Simulation summary

titanium vanadium sulfide (Ti₃VS₆) (R3̄, no. 148), (112̄0)-oriented surface
functional: DFT (r2SCAN)
surface energy γ: 0.8 J m-2

CaPb3Se4 (Cmmm)
functional: Boltzmann equation in r2SCAN+rVV10
relative coherence contribution to the lattice thermal conductivity at 300 K (BTE, r2SCAN): 14.26 %
r2SCAN Boltzmann-transport lattice thermal conductivity anisotropy (highest/lowest direction) at 300 K: 1.12
vdW-corrected r2SCAN phonon thermal conductivity κ_ph in the direction of poorest heat conduction at 300 K: 1.46 W/(m·K)
mean relative phonon linewidth at 300 K (BTE, r2SCAN): 5.41 %
isotropic average of the lattice thermal conductivity tensor at 300 K (Boltzmann transport, r2SCAN meta-GGA): 1.56 W/(m·K)

AlGeMnO₅ (Pnnm, no. 58)
functional: r2SCAN+U
formation energy per atom: -2.4 eV/atom

wurtz-kesterite Li₂S₄SnZn
functional: perturbation theory (r2SCAN)
ε_inf specified in the AMSET settings: 4.7

barium silver oxide (BaAg₂O₄) (I4₁/a, no. 88)
functional: r2SCAN+U
V/N: 15 Å3/atom

rubidium samarium copper selenide (RbSm₂CuSe₄) (Cmcm, no. 63)
functional: hybrid DFT (HSE06)
HSE06 birefringence at 248 nm: 0.401
248 nm refractive index calculated with the HSE06 hybrid functional: 2.34

Pr₂Rh₂Cu intermetallic (Cmce, no. 64), (110)-oriented surface
functional: DFT (PBEsol)
electron work function: 3.4 eV

dysprosium dititanate (Fd3̄m, no. 227)
functional: hybrid DFT (HSE06)
remark: 4f levels left out
calculated bandgap energy: 4.5 eV

Fe2SiSe4 (Pnma), temperature: 300, grain: 50, mass of: Se, mass: 32.1
functional: Boltzmann equation in r2SCAN, with Se's mass set to 32.1
remark: without scattering by spins
average lattice thermal conductivity at 300 K (BTE, r2SCAN) with the atomic mass of one element changed: 2.34 W/(m·K)
lattice thermal conductivity along the most conductive direction at 300 K (BTE, r2SCAN, atomic mass of one element changed): 3.00 W/(m·K)
lowest directional κ_L at 300 K (r2SCAN, phonon BTE, mass of one element altered): 1.63 W/(m·K)
lattice thermal conductivity anisotropy κ_max/κ_min at 300 K with one element's mass changed (BTE, r2SCAN): 1.84
isotopically pure average lattice thermal conductivity at 300 K (r2SCAN, BTE, one element's mass changed): 2.36 W/(m·K)
lattice thermal conductivity along the a axis at 300 K from the Boltzmann transport equation in r2SCAN with the atomic mass of one element changed: 1.63 W/(m·K)

Cs3Sn2I7 (I4/mmm)
functional: PBE0
formation energy per atom: -1.1 eV/atom

hafnium zirconium oxide (Hf₂Zr₂O) (Cmce, no. 64)
functional: DFT (r2SCAN)
density: 9.86 g/cm^3
energy relative to competing phases: 15 meV atom⁻¹
E_coh: 6.59 eV/atom
N(E_F): 0.468 per eV per atom

strontium niobium nitride (Sr₂NbN₃) (C2/c, no. 15)
functional: r2SCAN+rVV10
V/N: 17 Å3/atom

rubidium tetraperoxoniobate (I4̄2m, no. 121)
functional: DFT (r2SCAN)
shear modulus: 16 GPa
elastic modulus (E): 41 GPa

K₃Tl₃Bi₂ intermetallic (Cmcm, no. 63)
functional: DFT (r2SCAN)
density: 5.83 g/cm^3
energy relative to competing phases: 15 meV atom⁻¹
E_coh: 2.00 eV/atom

DyZr₃Ir₂ intermetallic (Fd3̄m, no. 227)
functional: DFT (r2SCAN)
remark: 4f moments left out
net spin moment: 0.0 μ_B/atom

Rb2CrO3 (Cmce)
functional: DFT (r2SCAN)
largest atomic magnetic moment: 1.37 μB
magnetisation μ_0M: 0.00 T
energy change from FM to the most stable non-FM ordering: -56 meV per magnetic atom

CdGe₂MgP₄ (I4̄, no. 82)
functional: DFT (r2SCAN)
density: 3.79 g/cm^3
energy relative to competing phases: 0 meV atom⁻¹
E_coh: 3.30 eV/atom

CaHf(BO3)2 (R-3)
functional: r2SCANh
V/N: 11 Å3/atom

La₃ScIn₄ intermetallic (P4/mmm, no. 123)
functional: DFT (r2SCAN)
shear modulus: 25 GPa
elastic modulus (E): 65 GPa

platinum tin telluride (PtSnTe) (P2₁3, no. 198)
functional: DFT (r2SCAN)
κ_L along a at 300 K (BTE, r2SCAN): 9.81 W/(m·K)
lattice thermal conductivity along the b axis at 300 K (BTE, r2SCAN): 9.81 W/(m·K)
c-axis κ_lat at 300 K from first-principles Boltzmann transport (r²SCAN): 9.81 W/(m·K)
κ-weighted median phonon MFP (r2SCAN, BTE, 300 K): 97.3 nm
isotope-pure κ_ph at T = 300 K, averaged over directions (BTE, r2SCAN): 10.04 W/(m·K)
proportion of heat-carrying phonon scattering due to four-phonon interactions in an r2SCAN BTE calculation at 300 K: 3.9 %

SrRhAl₄ intermetallic (Pmma, no. 51)
functional: r2SCAN, from the Fermi surface
average unscreened plasma frequency: 3.97 eV

gallium aluminum nitride (GaAlN₂) (Pmc2₁, no. 26)
functional: hybrid DFT (HSE06)
calculated smallest direct gap: 4.38 eV

strontium magnesium tungstate (I4/m, no. 87), gap: G0W0, wavelength: 365, thickness: 500
functional: DFT (r2SCAN)
calculated Kane parameter E_p for the transition across the lowest direct bandgap: 0.00 eV

lanthanum titanium oxide (La₄Ti₃O₁₂) (R3̄, no. 148)
functional: G0W0 with spin-orbit coupling
calculated bandgap energy: 5.0 eV
expt.: band gap = 3.9 eV (powder, diffuse reflectance)

Ag2CrO4 (Pnma)
functional: r2SCAN+rVV10
V/N: 13 Å3/atom
expt.: volume = 13.99 Å³/atom (diffraction)

Ge2SiSb3 (C2/m)
functional: r2SCAN+D4
net spin moment: 0.0 μ_B/atom

potassium neodymium oxide (KNdO₂) (R3̄m, no. 166)
functional: hybrid DFT (HSE06)
lattice thermal conductivity along the most conductive direction at 300 K from the Boltzmann transport equation with HSE06: 7.99 W/(m·K)

manganese orthotitanate (Pnma, no. 62)
functional: r2SCAN+U
largest atomic magnetic moment: 4.20 μB
magnetisation μ_0M: 0.00 T
energy change from FM to the most stable non-FM ordering: -31 meV per magnetic atom
expt.: Mn2TiO4 (spinel, Fd-3m): saturation moment per atom = 0.0643 μB; Mn2TiO4 (α, P4122): ordered moment = 4.8 μB (for Mn, Mn II and Mn III sites, neutron diffraction)

silver indium selenide (AgIn₂Se₄) (I4̄, no. 82)
functional: r2SCAN+rVV10, from the Fermi surface
average unscreened plasma frequency: 2.44 eV

TiNbTc₂ intermetallic (Fm3̄m, no. 225)
functional: DFT (r2SCAN)
300 K resistivity of 8-nm-wide square nanowires from r2SCAN, corrected for spin-orbit interaction where applicable: 19.8 uOhm cm
electron Drude lifetime τ_D at T = 300 K from r2SCAN, with spin–orbit correction if any: 11.2 fs
phonon-limited electrical resistivity at 77 K from the Ziman formula: 1.04 uOhm cm
r²SCAN intraband plasma frequency with spin-orbit coupling correction, if any: 6.59 eV
r2SCAN phonon-limited temperature coefficient of resistivity α at 300 K with any correction for spin-orbit coupling: 0.385 % per K
resistivity along the most resistive direction divided by that along the least resistive (r²SCAN, any spin-orbit correction included): 1.00

hafnium molybdenum boride (Hf₉Mo₄B) (P6₃/mmc, no. 194)
functional: G0W0 from r2SCAN
G0W0/r2SCAN relative band narrowing at E_F: 1 %
occupied bandwidth from G₀W₀ on top of r²SCAN: 6.01 eV
Fermi-level renormalisation factor Z from single-shot GW on r²SCAN: 0.716

PbBi2Nb2O9 (Cmc21)
functional: hybrid DFT (HSE06)
V/N: 14 Å3/atom
expt.: volume = 13.76 Å³/atom (diffraction)